## Nb-V-Mo compound Nb₄V₂Mo₃ in P-3m1, biaxially strained by +1% in the (0001) plane
DFT-PBEsol results
density of states within about 0.2 eV of the Fermi energy: 0.993 states/eV per atom
average in-plane normal stress (+ tensile, − compressive): 2.475 GPa

## Mg-La-Ni-In compound MgLa₂NiIn in P4/mmm, shear strain of +1.5% between the [110] and [001] directions
PBEsol+SOC results
density of states within about 0.2 eV of the Fermi energy: 0.838 states/eV per atom
energy difference ΔE with respect to the unstrained lattice: 0.420 meV atom⁻¹
shear stress component: 0.331 GPa

## LaAu2Li2 in I4/mmm, +0.8% biaxial strain in the (001) plane
DFT-PBEsol results
density of states within about 0.2 eV of the Fermi energy: 0.478 states/eV per atom
energy difference ΔE with respect to the unstrained lattice: 0.724 meV atom⁻¹
average in-plane normal stress (+ tensile, − compressive): 0.736 GPa

## hcp Ni in P63/mmc, +1.5% uniaxial strain along [0001]
DFT-PBEsol results
density of states within about 0.2 eV of the Fermi energy: 1.960 states/eV per atom
average v_F: 2.194 10⁵ m/s
DOS spin polarization near E_F: -82.73 %
max. atomic spin moment m_s: 0.627 μB
energy difference ΔE with respect to the unstrained lattice: 2.027 meV atom⁻¹
longitudinal stress in uniaxial tension (+) or compression (−): 4.625 GPa
measured: unstrained Ni (Fm-3m): ordered moment 0.6 μB (for Ni, reduced to saturation at 0 K)

## Ti-Mo-Cu compound Ti₃MoCu₂ in P-3m1, in the Ti₃MoAl₂ lattice
DFT-r2SCAN results
density of states within about 0.2 eV of the Fermi energy: 1.184 states/eV per atom

## Ir-Al compound Ir₇Al₃ in C2/m, biaxially strained by -2% in the (010) plane
DFT-r2SCAN results
density of states within about 0.2 eV of the Fermi energy: 0.419 states/eV per atom
energy difference ΔE with respect to the unstrained lattice: 17.78 meV atom⁻¹
average in-plane normal stress (+ tensile, − compressive): -10.67 GPa

## tantalum hafnium carbide (Ta₂HfC) in P6₃/mmc, at 15 gigapascals
rMS-RPBEl results
density of states within about 0.2 eV of the Fermi energy: 0.841 states/eV per atom

## scandium bismuth nitride (Sc₃BiN) in Pm-3m, in the Sc₃InN lattice
r²SCAN+SOC results
density of states within about 0.2 eV of the Fermi energy: 0.762 states/eV per atom

## Ta-Pt-Sn compound TaPt₆Sn in P4/mmm
TM results
density of states within about 0.2 eV of the Fermi energy: 0.520 states/eV per atom

## GeNS₃ in R-3
rev-vdW-DF2 results
remark: doubtful
density of states within about 0.2 eV of the Fermi energy: 0.230 states/eV per atom

## Nb-Co compound Nb₃Co in P4/mmm
DFT-r2SCAN results
density of states within about 0.2 eV of the Fermi energy: 0.708 states/eV per atom
average v_F: 4.973 10⁵ m/s
DOS spin polarization near E_F: 24.05 %
max. atomic spin moment m_s: 1.569 μB

## Cu-Pb compound Cu₇Pb in I4/mmm
DFT-PBEsol results
density of states within about 0.2 eV of the Fermi energy: 0.314 states/eV per atom
G_Hill: 31.20 GPa
isotropic Young's modulus in the Voigt–Reuss–Hill (VRH) scheme: 86.78 GPa
C11: 175.4 GPa
C12: 99.45 GPa
C13: 124.8 GPa

## elemental ruthenium (Ru), [11-20] axis strained uniaxially by +0.75%
LAK results
density of states within about 0.2 eV of the Fermi energy: 0.833 states/eV per atom
average v_F: 6.359 10⁵ m/s
energy difference ΔE with respect to the unstrained lattice: 1.167 meV atom⁻¹
longitudinal stress in uniaxial tension (+) or compression (−): 3.312 GPa

## CuGeS₃ in P2₁/m
DFT (LDA) results
density of states within about 0.2 eV of the Fermi energy: 0.273 states/eV per atom

## hcp elemental iron
DFT-PBEsol results
density of states within about 0.2 eV of the Fermi energy: 1.186 states/eV per atom
average v_F: 3.676 10⁵ m/s
G_Hill: 203.2 GPa
isotropic Young's modulus in the Voigt–Reuss–Hill (VRH) scheme: 504.5 GPa
C11: 599.6 GPa
C12: 196.1 GPa
measured: Fe (Im-3m): shear modulus 81.4 GPa (293 K), Young's modulus 205 GPa (polycrystal, mean of compiled measurements)

## neptunium (Np) in P4/nmm, biaxially strained by +3% in the (001) plane
AM05 results
density of states within about 0.2 eV of the Fermi energy: 2.708 states/eV per atom
average v_F: 1.753 10⁵ m/s

## W-Ru-Pt compound WRu₂Pt in Amm2, biaxially strained by -3% in the (001) plane
WC results
density of states within about 0.2 eV of the Fermi energy: 0.736 states/eV per atom

## vanadium tin sulfide (VSn₂S₆) in C2/m
MS-PBEl results
density of states within about 0.2 eV of the Fermi energy: 0.134 states/eV per atom
DOS spin polarization near E_F: 79.85 %
max. atomic spin moment m_s: 1.162 μB

## Ti-Ni-Ga compound Ti₄Ni₅Ga in P4/mmm
DFT-r2SCAN results
density of states within about 0.2 eV of the Fermi energy: 1.083 states/eV per atom

## lutetium gallium silicide (Lu₂GaSi₂) in Immm
HSEsol+SOC results
density of states within about 0.2 eV of the Fermi energy: 0.357 states/eV per atom

## Fe2CoGe in F-43m, +1% biaxial strain in the (110) plane
MS-B86bl results
density of states within about 0.2 eV of the Fermi energy: 0.435 states/eV per atom
average v_F: 3.997 10⁵ m/s
DOS spin polarization near E_F: 34.62 %
max. atomic spin moment m_s: 2.708 μB

## GeNi₂Ru₃Si₄ in Amm2
GAM results
density of states within about 0.2 eV of the Fermi energy: 0.245 states/eV per atom

## TaS2 in R-3m, at 4 GPa
r²SCAN+D3(BJ) results
density of states within about 0.2 eV of the Fermi energy: 0.467 states/eV per atom
average v_F: 5.660 10⁵ m/s

## strontium rhodium selenide (SrRh₂Se₆) in P-31m
DFT (LDA) results
density of states within about 0.2 eV of the Fermi energy: 0.392 states/eV per atom